DFT results

At the SCAN+rVV10 level, D03 Fe3Ge (remark: doubtful) shows a heat of formation of -0.15 eV/atom.
At the vdW-DF-cx level, 3R-MoSe2 (R3m) (+2% uniaxial strain along [0001]) shows a conduction-band effective mass of 0.62 m₀. Experimentally, MoSe2 (P63/mmc) has an electron mass of 0.8 m_e (monolayer).
At the GGA-PBEsol level, cubic InCuSb (F-43m, #216) shows a bulk modulus of 76 GPa.
At the r²SCAN level, tetragonal NiCu4S5 (I-4, #82) shows a calculated density of 4.638 g cm⁻³, a ⟨dNN⟩ of 2.193 Å, an a-axis length of 8.116 Å and a unit cell dimension c of 5.144 Å.
At the r²SCAN level, tetragonal Pt4CoCuAl6 (I4/mmm, #139) (biaxially strained by +1% in the (001) plane, cell otherwise fixed) shows a ⟨dNN⟩ of 2.589 Å, a shortest Al nearest-neighbour distance of 2.569 Å and a longest Al–neighbour distance in the first coordination sphere of 3.078 Å.
At the r2SCAN+SOC level, monoclinic Pb2CdS2Se (C2/m, #12) (remark: doubtful: it includes the strain energy of another functional's geometry) shows a heat of formation of -0.60 eV/atom.
At the r2SCAN+SOC level, rhombohedral Y4Zn2Al (R-3m, #166) (using the Ca4Zn2Al cell parameters) shows a calculated band-gap energy of 0.00 eV.
According to r²SCAN, monoclinic CuO (C2/m, #12) has a volume per atom of 9.9 A^3/atom. Experiment gives CuO (C2/c) a volume of 9.85 Å³/atom (diffraction).